r²SCAN predicts that Cu2MoO4 (C2/c) has a volume of 16.5 Å³/atom.

r²SCAN predicts that CePd3Se4 (Pm-3n) (remark: the magnetic order is undecided) has a magnetic moment of 0.11 μB/atom.

r²SCAN gives Dy3Ga2Sn3 (P-62m) a density of 8.38 g/cm³ and a states at Fermi level of 0.32 per eV per atom.

HSE06 gives Cu2AlGe2Si2BAs8 (P-4) a calculated band gap of 0.67 eV.

r²SCAN gives Y2Sc3Se5 (P3m1) a magnetic moment of 0.00 μB/atom.

r²SCAN gives Re9Ir (Amm2) a density of 21.23 g/cm³, an energy above competing phases of 12 meV/atom, a cohesive energy of 7.58 eV/atom and a states at Fermi level of 0.73 per eV per atom.

r²SCAN predicts that ZnGaPS (R3m) has a density of 4.12 g/cm³, an energy above competing phases of 25 meV/atom and a cohesive energy of 3.39 eV/atom.

Boltzmann equation in r2SCAN, with Ir's mass set to 102.9 predicts that V2Ir2Ge9 (Imm2) (temperature: 300, mass of: Ir, mass: 102.9) has a mean lattice thermal conductivity at 300 K by the Boltzmann equation in r2SCAN, with one element's mass changed of 13.12 W/(m K), a mean lattice thermal conductivity with one isotope of each element at 300 K by the Boltzmann equation in r2SCAN, with one element's mass changed of 13.94 W/(m K), a mean width of the phonons, as a share of their frequency, at 300 K by the Boltzmann equation in r2SCAN, with one element's mass changed of 0.49 %, a share of the lattice thermal conductivity that is tunnelling between modes at 300 K by the Boltzmann equation in r2SCAN, with one element's mass changed of 1.80 %, a share of the heat-carrying phonons' scattering that is by four-phonon collisions at 300 K by the Boltzmann equation in r2SCAN, with one element's mass changed of 4.8 % and a free path beyond which half of the heat is carried at 300 K by the Boltzmann equation in r2SCAN, with one element's mass changed of 137.9 nm.

perturbation theory (r2SCAN) predicts that In5As3Se3 (Pmm2) has an electronic permittivity, as AMSET was given it of 9.1.

r2SCAN+rVV10 gives Be3Te5 (P42/mmc) a density of 5.30 g/cm³ and a cohesive energy of 3.30 eV/atom.

r2SCAN+U+rVV10 predicts that Rb2MnZr3O2F12(010) (Imm2) has a surface energy of 0.58 J/m2.

at 0 K, r2SCAN predicts that SrYAlTiO6 (Pc) has a largest clamped Pockels coefficient r of 23.27 pm/V, a largest clamped n³r of 234.6 pm/V and a largest clamped n³r over the permittivity along the field of 4.38 pm/V.

DEVSIM, from AMSET on HSE06's bands predicts that InS (P2/m) (carriers: holes, level: amset-hse06, length: 16, thickness: 5, oxide: 1, gates: 2, supply: 0.7, off: -8) has an on-current of the p-type transistor of 694 μA/μm.

HSE06 gives yttrium metaborate (YB3O6) (Cc) (nonmagnetic calculation) a formation energy of -2.78 eV/atom.

Experiment gives TeSeO4 (Cc) a density of 4.927 g/cm³ (X-ray diffraction). r2SCAN+D4 predicts that TeSeO4 (P42/m) has a density of 4.92 g/cm³.

anisotropic Eliashberg theory in r2SCAN gives strontium disilicide (SrSi2) (P-3m1) (spin-orbit: if heavy) a superconducting temperature by anisotropic Eliashberg theory in r2SCAN, with any correction for spin-orbit coupling of 0.0 K.

Boltzmann equation in r2SCAN+U gives BeMnO2 (I-42d) (temperature: 300, grain: 20) (remark: without scattering by spins) a mean lattice thermal conductivity at 300 K by the Boltzmann equation in r2SCAN+U of 22.83 W/(m K), a lattice thermal conductivity in its worst direction at 300 K by the Boltzmann equation in r2SCAN+U of 19.66 W/(m K), a ratio of the best direction's lattice thermal conductivity to the worst's at 300 K by the Boltzmann equation in r2SCAN+U of 1.24 and a mean lattice thermal conductivity in r2SCAN+U at 300 K in grains of 20 nm of 6.5 W/(m K).

HSE06 predicts that lithium stannate (Li2SnO3) (C2/m) has a calculated band gap of 5.15 eV.

r²SCAN gives Sr4Ga4Al3Ge16 (P-43n) a volume of 22.9 Å³/atom.

r²SCAN predicts that the (10-11) surface of Ca2Rh3In (P63/mmc) has a surface energy of 1.16 J/m2.

r²SCAN gives cadmium silicon phosphide (CdSiP2) (I-42d) (nonmagnetic calculation) a volume of 21.2 Å³/atom.

Boltzmann equation in r2SCAN predicts that sulvanite-type copper tantalum telluride (temperature: 300) has a mean lattice thermal conductivity in r2SCAN at 300 K of 4.4 W/(m K), a lattice thermal conductivity in its worst direction at 300 K by the Boltzmann equation in r2SCAN of 4.43 W/(m K), a ratio of the best direction's lattice thermal conductivity to the worst's at 300 K by the Boltzmann equation in r2SCAN of 1.00, a mean width of the phonons, as a share of their frequency, at 300 K by the Boltzmann equation in r2SCAN of 1.27 % and a share of the lattice thermal conductivity that is tunnelling between modes at 300 K by the Boltzmann equation in r2SCAN of 0.98 %.

Experimentally, Ni3B7O13I (F-43c) has a volume of 9.04 Å³/atom (diffraction). r2SCAN+U gives Ni3B7O13I (R3c) a volume of 9.2 Å³/atom.

r²SCAN gives ZnIn2Ga2O7 (P63mc) a bulk modulus of 187 GPa.